{"formula": "Ga2PSb", "sg": "R3m", "case": "-2.4% biaxial strain in the (0001) plane", "xc": "HSE06", "calculated E_g [eV]": 0.35}
{"formula": "rhombohedral InSbGeTe4", "sg": "R3m", "case": "-1% biaxial strain parallel to (0001)", "xc": "HSE06", "calculated E_g [eV]": 0.38}
{"formula": "tetragonal La3Zn2Sn", "sg": "P4/mmm", "xc": "HSE03", "calculated E_g [eV]": 0.00}
{"formula": "rhombohedral Ag2SiTeO6", "sg": "R3", "xc": "TASK", "calculated E_g [eV]": 2.01}
{"formula": "tetragonal AgRbK2OI2", "sg": "I4mm", "xc": "DD-RSH-CAM", "calculated E_g [eV]": 4.75}
{"formula": "Ca2CdTeO6", "sg": "R3", "measured": "Ca2CdTeO6 (P21/c): band gap 3.9 eV (powder, diffuse reflectance)", "xc": "HSE06", "calculated E_g [eV]": 3.74}
{"formula": "Nb3Ge", "sg": "Pm-3m", "measured": "Nb3Ge (A15, Pm-3n): band gap 0 eV (a metal, no gap)", "xc": "r2SCAN+rVV10", "calculated E_g [eV]": 0.00}
{"formula": "orthorhombic GaAl2P3", "sg": "Imm2", "case": "+2% strain along the [100] axis, no transverse cell relaxation", "xc": "B3LYP", "calculated E_g [eV]": 2.84}
{"formula": "rhombohedral Pb4SnSe2Te3", "sg": "R3m", "xc": "r2SCAN", "calculated E_g [eV]": 0.60}
{"formula": "tetragonal ordered Sn0.5Si0.5O2", "sg": "I-4", "case": "under 5 GPa", "xc": "DD-RSH-CAM", "calculated E_g [eV]": 6.93}
{"formula": "hexagonal Ti4SiC2S", "sg": "P-6m2", "xc": "rSCAN", "calculated E_g [eV]": 0.00}
{"formula": "hexagonal ScZrSnC", "sg": "P63mc", "xc": "HSE06", "calculated E_g [eV]": 0.00}
{"formula": "tetragonal In6PAs5", "sg": "P-4m2", "xc": "r2SCAN+D3(BJ)-ATM", "calculated E_g [eV]": 0.29}
{"formula": "hexagonal BaZnCO3F2", "sg": "P63/m", "xc": "PBEsol", "calculated E_g [eV]": 5.03}
{"formula": "beta-SrGeP2O8", "case": "+1% strain along the [010] axis, no transverse cell relaxation", "xc": "HSE06", "calculated E_g [eV]": 6.33}
{"formula": "Zr4N", "sg": "Cmmm", "xc": "PBEsol", "calculated E_g [eV]": 0.00}
{"formula": "rhombohedral AlSiP", "sg": "R3m", "xc": "RS-DDH", "calculated E_g [eV]": 1.72}
{"formula": "2H-silver aluminium oxide", "case": "+0.75% biaxial strain parallel to (11-20)", "measured": "unstrained AgAlO2 (β, cristobalite type): band gap 2.83 eV", "xc": "r2SCAN", "calculated E_g [eV]": 1.82}
{"formula": "tetragonal MoGeAs", "sg": "P4/nmm", "xc": "HSE06", "calculated E_g [eV]": 0.00}
{"formula": "cubic PdAl2", "sg": "Fm-3m", "xc": "HSE12", "calculated E_g [eV]": 0.00}
{"formula": "rhombohedral Ba2AgO2Cl", "sg": "R-3m", "xc": "HSEsol", "calculated E_g [eV]": 3.95}
{"formula": "cubic Ni3PdIn4", "sg": "Im-3m", "xc": "HSE06", "calculated E_g [eV]": 0.00}
{"formula": "monoclinic BaCuAgVS4", "sg": "C2", "xc": "WC", "calculated E_g [eV]": 0.00}
{"formula": "ZrOSe", "sg": "P4/nmm", "case": "on the lattice of ZrOS", "xc": "HSE06", "calculated E_g [eV]": 1.01}